First-principles data

| compound | symmetry | method | enthalpy of formation [eV atom⁻¹] | experimental value |
|---|---|---|---|---|
| NbRuAs | Pnma, #62 | r2SCAN | -0.56 | - |
| BaLaCu2O6 | P4/mmm, #123 | r2SCAN | -1.90 | - |
| Ti6N2H | P-31m, #162 | r2SCAN | -1.03 | - |
| RbI7 | Pc, #7 | r²SCAN+rVV10 | -0.42 | - |
| Al5Ge2O4(AsO4)5 | P1, #1 | r2SCAN | -2.08 | - |
| Ba2Pd2Sn | C2/c | r2SCAN | -0.72 | - |
| RaBaPt | F-43m | r²SCAN+rVV10 | -0.60 | - |
| ThTc | Cmcm, #63 | PBE | -0.04 | - |
| ZnSnF6 | R-3, #148 | HSE06 | -2.58 | - |
| Heusler Rh2CuSn | - | r2SCAN | -0.37 | - |
| Li2Nb8Rh7Pt2 | I4/mmm, #139 | r²SCAN+rVV10 | -0.47 | - |
| ordered LiBa0.5Ca0.5H3 | P4/mmm, #123 | PBEsol | -0.55 | - |
| ThZnPN | R-3m, #166 | r2SCAN | -1.35 | - |
| Sr3Sn4Se7 | P1, #1 | r2SCAN | -1.25 | - |
| AuS | C2/m | r²SCAN+rVV10 | -0.09 | - |
| NaZnP | P4/nmm, #129 | r²SCAN+rVV10 | -0.53 | - |
| SmIr2Si2 | I4/mmm, #139 | PBEsol | -1.11 | - |
| LuRu3B2 | P6/mmm, #191 | r2SCAN | -0.51 | - |
| Be3Te2I2 | P-4m2, #115 | r²SCAN+rVV10 | -0.53 | - |
| U2W3Si4 | P21/c | r2SCAN | -0.35 | - |
| ZrIrZn | Pnma, #62 | PBEsol | -0.63 | - |
| CsTlF2 | Pmmn, #59 | r²SCAN+rVV10 | -2.37 | - |
| RbNa2Bi | Fm-3m, #225 | r²SCAN+rVV10 | -0.51 | - |
| SrNbN2 | R-3m, #166 | r2SCAN | -1.15 | - |
| ThTcRuP2 | P4/nmm, #129 | r2SCAN | -1.02 | - |
| CuSe | P-3m1, #164 | r²SCAN+rVV10 | -0.11 | CuSe (P63/mmc): formation enthalpy -39.6 kJ/mol (at 298 K, by calorimetry) |
| SrIrGa | P4/nmm, #129 | r2SCAN | -0.53 | - |
| NpPd2As2 | I4/mmm | r2SCAN | -0.76 | - |
| K2ZnGe2O6 | C2221 | r2SCAN | -1.91 | - |
| PrNiGe3 | I4mm, #107 | r2SCAN | -0.57 | - |
| SrNiN | P42/mmc, #131 | r2SCAN | -0.64 | - |
| InOCl | Pmmn | vdW-DF-cx | -1.50 | - |